DFT results

Calculations on Ti1 W3 (space group Fm-3m, no. 225) (lattice parameters set to W3Mo values) with HISS yield a Fermi-surface average of vF of 6.821 10⁵ m/s.

With HSEsol+SOC, we obtain for HfCu2Zn (space group P4/mmm) (remark: doubtful) a Fermi-surface average of vF of 4.298 10⁵ m/s.

Calculations on Ag1 Zn2 Zr1 (space group P4/mmm, no. 123) with LAK (remark: doubtful) yield a Fermi-surface average of vF of 3.873 10⁵ m/s.

With PBEsol, we obtain for BaCa (space group P-3m1) (remark: doubtful) a Fermi-surface average of vF of 2.346 10⁵ m/s.

Calculations on V (space group Im-3m) (+1.5% uniaxial strain along [111]) with r2SCAN yield a Fermi-surface average of vF of 4.079 10⁵ m/s, an intraband plasma frequency ωp (isotropic average) of 8.192 eV, an ab-plane unscreened plasma frequency of 8.153 eV, a c-axis Drude plasma frequency of 8.270 eV, a ρ0λ averaged over transport directions of 3.515 10⁻¹⁶ Ω m² and a basal-plane ρλ of 3.575 10⁻¹⁶ Ω m². In experiments on unstrained V (Im-3m), the plasma energy is 4.9 eV (295 K, Drude fit), the plasma energy is 5.29 eV (from infrared Drude fit, optical) and the plasma energy is 5.2 eV.

With LDA, we obtain for Cu3Au-type CrPt3 (remark: doubtful) a Fermi-surface average of vF of 2.995 10⁵ m/s.

Calculations on Pt1 Rh1 (space group P4/mmm, no. 123) with r2SCAN (remark: doubtful) yield a Fermi-surface average of vF of 3.996 10⁵ m/s.

With LAK, we obtain for Ag1 Ga1 Ru1 (space group Pmmm, no. 47) (remark: doubtful) a Fermi-surface average of vF of 5.575 10⁵ m/s.

Calculations on Ba2IrCu (space group R3m) (-0.75% biaxial strain in the (0001) plane) with HSE06 (remark: doubtful) yield a Fermi-surface average of vF of 3.180 10⁵ m/s.

With SCAN+rVV10, we obtain for Ga1 La2 Y1 (space group P4/mmm, no. 123) (lattice parameters set to La2YSn values) a Fermi-surface average of vF of 3.051 10⁵ m/s.

With optB86b-vdW, we obtain for VCu (space group P4/mmm) a Fermi-surface average of vF of 3.972 10⁵ m/s.

Calculations on In1 Pd3 (space group Pm-3m, no. 221) (under biaxial strain of +0.75% in the (111) plane) with HSE06 yield a Fermi-surface average of vF of 5.227 10⁵ m/s, a strain energy of 1.341 meV/atom and a mean in-plane stress (negative in compression) of 1.746 GPa.

Calculations on Sr2RhZn (space group R3m) with LDA (remark: doubtful) yield a Fermi-surface average of vF of 4.398 10⁵ m/s.

Calculations on Mo1 Nb2 Zn1 (space group P4/mmm, no. 123) with r2SCAN (remark: doubtful) yield a Fermi-surface average of vF of 4.096 10⁵ m/s.

Calculations on AuAg (space group Pmmn) with r2SCAN-L (remark: doubtful) yield a Fermi-surface average of vF of 10.89 10⁵ m/s.

With r2SCAN, we obtain for L12 Pt3Ti a Fermi-surface average of vF of 2.656 10⁵ m/s.

Calculations on Cu1 Mo1 (space group P21/m, no. 11) (lattice parameters set to MoAg values) with HSE06 (remark: doubtful) yield a Fermi-surface average of vF of 5.381 10⁵ m/s.

Calculations on Cu1 La1 Y2 (space group P4mm, no. 99) with HSE06 (remark: doubtful) yield a Fermi-surface average of vF of 2.705 10⁵ m/s.

With HSE06, we obtain for In1 Sn1 (space group Pm-3m, no. 221) a Fermi-surface average of vF of 15.39 10⁵ m/s.

With HISS, we obtain for Al2 Cu1 Ru1 (space group R3m, no. 160) (remark: doubtful) a Fermi-surface average of vF of 7.301 10⁵ m/s.

With r2SCAN, we obtain for CaGe (space group Cmcm) (+3% biaxial strain in the (001) plane) (remark: doubtful) a Fermi-surface average of vF of 3.888 10⁵ m/s.

With PBEsol, we obtain for Co1 Rh1 Ta2 (space group P4/mmm, no. 123) (remark: doubtful) a Fermi-surface average of vF of 3.770 10⁵ m/s.

Calculations on Cu2 Pd1 Sr1 (space group R-3m, no. 166) with PBEsol yield a Fermi-surface average of vF of 6.499 10⁵ m/s, a polycrystalline shear modulus in the Voigt-Reuss-Hill approximation of 24.68 GPa, a Hill-averaged Young's modulus of 65.97 GPa, a c11 of 159.9 GPa, a c12 of 80.31 GPa and a c13 of 20.33 GPa.

With r2SCAN, we obtain for Mg1 Mo1 Rh2 (space group P4/mmm, no. 123) (remark: doubtful) a Fermi-surface average of vF of 5.104 10⁵ m/s.

With r2SCAN, we obtain for B19 TiAu martensite (under biaxial strain of +0.5% in the (001) plane) a Fermi-surface average of vF of 3.652 10⁵ m/s, a spin polarisation in the vicinity of the Fermi level of 9.81 %, a largest local magnetic moment (spin contribution) of 1.002 Bohr magnetons, a strain energy of 0.634 meV/atom and a mean in-plane stress (negative in compression) of 1.064 GPa. In experiments on unstrained TiAu (orthorhombic Pmma), the ordered moment is 0.15 μB (for Ti, neutron diffraction).

With r2SCAN+rVV10, we obtain for Cr1 Nb2 Zn1 (space group P4/mmm, no. 123) (remark: doubtful) a Fermi-surface average of vF of 3.616 10⁵ m/s.

Calculations on In1 Sb1 Sn1 (space group P3m1, no. 156) (uniaxial strain ∥ [0001]: -1.5%) with PBEsol (remark: doubtful) yield a Fermi-surface average of vF of 8.356 10⁵ m/s.

Calculations on TaRuNiCu (space group Pmmm) (on the lattice of TaRuPtCu) with PBEsol (remark: doubtful) yield a Fermi-surface average of vF of 3.393 10⁵ m/s.

With PBEsol, we obtain for IrCuAl2 (space group P-6m2) (on the lattice of NiCuAl2) (remark: doubtful) a Fermi-surface average of vF of 5.290 10⁵ m/s.

Calculations on Ru2 Ta1 Zr1 (space group P4/mmm, no. 123) with PBEsol (remark: doubtful) yield a Fermi-surface average of vF of 3.400 10⁵ m/s.

With HSE06, we obtain for Bi1 Ga1 In1 N1 (space group P3m1, no. 156) (remark: doubtful) a Fermi-surface average of vF of 10.40 10⁵ m/s.

With r2SCAN, we obtain for L12 Pt3Ag (space group Pm-3m, no. 221) (uniaxial strain ∥ [001]: -1.6%) a Fermi-surface average of vF of 4.382 10⁵ m/s, a strain energy of 1.483 meV/atom and a σ_uniaxial (tensile > 0) of -1.731 GPa.